Computed values

crystal & symmetry & system & measured & functional & remark & result \\
\hline
C15 NbCo2 & Fd-3m & +3% biaxial strain in the (001) plane, other dimensions held & - & BLYP & - & density of states within about 0.2 eV of the Fermi level 1.901 states/eV per atom; energy relative to the unstrained cell 31.79 meV/atom; mean in-plane stress, positive in tension 11.97 GPa \\
V-Au compound VAu5 & P2/m & - & - & PBEsol & - & volume 16.6 Å³ per atom \\
OsAs4 (osmium arsenide) & C222_1 & - & - & PBEsol & doubtful & mean electron effective mass 0.52 electron masses \\
Ni-Sn compound Ni3Sn4 & C2/m & - & - & AM05+SOC & - & density of states within about 0.2 eV of the Fermi level 0.420 states/eV per atom \\
Pd3S2 (palladium sulfide) & R32 & - & - & r²SCAN-L & - & volume 17.6 Å³ per atom \\
Nb2As (niobium arsenide) & I4/mmm & - & - & LDA & - & density of states within about 0.2 eV of the Fermi level 0.728 states/eV per atom \\
NbWMoC3 & Cm & - & - & WC & - & density of states within about 0.2 eV of the Fermi level 0.493 states/eV per atom \\
CsLuInF7 & Amm2 & - & - & r²SCAN & - & static dielectric constant 7.2 \\
Ti3MoSi2 & Cmmm & - & - & r²SCAN & without LO-TO splitting & highest zone-center phonon frequency 378 cm⁻¹ \\
Bi2Sb2SSeTe4 & Cm & - & - & rVV10 & - & lowest optical phonon at the zone centre (negative if imaginary) 32.73 cm⁻¹ \\
ZrV5C6 (zirconium vanadium carbide) & P4/mmm & in the unit cell of ZrTi5C6 & - & r²SCAN & - & density of states within about 0.4 eV of the Fermi level 0.647 states/eV per atom \\
BaTiRuAs2 & I-4m2 & - & - & r²SCAN & - & density 6.592 g/cm³; mean distance to the nearest neighbour 2.705 Å; lattice constant a 3.956 Å; lattice constant c 14.04 Å; mean distance from the Ti site to its 8 nearest neighbours 2.664 Å \\
AcCuTeO6 & P312 & - & - & r²SCAN & - & net magnetic moment 0.22 μB per atom \\
B2 NiMn & - & +1.5% [111] uniaxial strain & unstrained NiMn (Pm-3m): volume = 13.23 Å³/atom (diffraction) & HSE06 & - & volume 13.1 Å³ per atom \\
Ta-Ir-Pt-Zn compound TaIrPtZn & I-4m2 & - & - & optB86b-vdW & - & formation energy -0.58 eV per atom \\
InAl2As3 (indium aluminum arsenide) & P3m1 & - & - & r²SCAN & - & lattice constant a 4.112 Å; lattice constant c 10.10 Å; density 4.421 g/cm³; mean distance to the nearest neighbour 2.481 Å \\
ScGaAl2N4 & Cm & - & - & HSE06 & - & computed smallest direct gap 4.564 eV \\
Mg4GeSe5 & I4/m & - & - & r²SCAN & - & formation energy -1.18 eV per atom \\
NaLi2ScP2 (sodium lithium scandium phosphide) & P-3m1 & - & - & mBEEF & - & mean electron effective mass 0.59 electron masses \\
Au3Cu2In & P-6m2 & - & - & r²SCAN & - & bulk modulus 124 GPa \\
Sr3Bi2Se6 (strontium bismuth selenide) & R-3m & uniaxial ε_[1-100] = -1.5%, ε⊥ = 0 & - & rVV10 & without LO-TO splitting & highest zone-center phonon frequency 195 cm⁻¹ \\
Sc2ZrN3 (scandium zirconium nitride) & Immm & -1% [010] uniaxial strain & - & AM05 & - & density of states within about 0.2 eV of the Fermi level 0.188 states/eV per atom \\
Li-Rh-Al compound LiRhAl2 & Fm-3m & - & - & r²SCAN & - & density of states within about 0.2 eV of the Fermi level 0.349 states/eV per atom; mean Fermi velocity 8.638 10⁵ m/s; Drude plasma energy (mean over directions) 7.353 eV; resistivity times mean free path, ρλ (mean over directions) 8.344 10⁻¹⁶ Ω m² \\
Ge3SbGaTe6 & R3m & - & - & LDA & - & formation energy -0.10 eV per atom \\
MgZn3Te4 (magnesium zinc telluride) & P-43m & (110) plane strained biaxially by -3% & unstrained MgZn3Te4 (alloy, F-43m): band gap = 2.4 eV (UV-vis-NIR transmittance) & DD-RSH-CAM & - & computed band gap 2.62 eV \\
TaGaSeCl4 & C2 & uniaxial ε_[100] = -3%, ε⊥ = 0 & - & rVV10 & - & lowest optical phonon at the zone centre (negative if imaginary) 31.22 cm⁻¹ \\
GaAl2N3 (gallium aluminum nitride) & P3m1 & (0001) plane strained biaxially by -1% & - & PBEsol & - & lowest optical phonon at the zone centre (negative if imaginary) 143.6 cm⁻¹; mean lattice thermal conductivity at 300 K 140.9 W/(m K); lattice thermal conductivity across the c axis at 300 K 170.1 W/(m K); lattice thermal conductivity along the c axis at 300 K 82.48 W/(m K); mean lattice thermal conductivity at 300 K with a single isotope of each element 148.9 W/(m K) \\
Ta-Mo compound Ta3Mo5 & C2 & - & - & LDA & doubtful: it includes the strain energy of another functional's geometry & formation energy -0.14 eV per atom \\
HgTe & P3221 & -2% biaxial strain in the (11-20) plane & - & PBEsol & - & lowest optical phonon at the zone centre (negative if imaginary) 23.87 cm⁻¹ \\
Mg3Rh2Cu & P4/mmm & - & - & vdW-DF2 & - & elastic constant C33 133.9 GPa; elastic constant C44 45.27 GPa; Poisson's ratio (Hill average) 0.291; longitudinal speed of sound in a polycrystal 4.868 km/s; transverse speed of sound in a polycrystal 2.643 km/s; elastic Debye temperature 347.4 K \\
YScN2 & Pmmn & - & - & N12 & - & bulk modulus 188 GPa \\
Co-Ru-Au compound CoRuAu2 & I-4m2 & - & - & r²SCAN & - & volume 15.3 Å³ per atom \\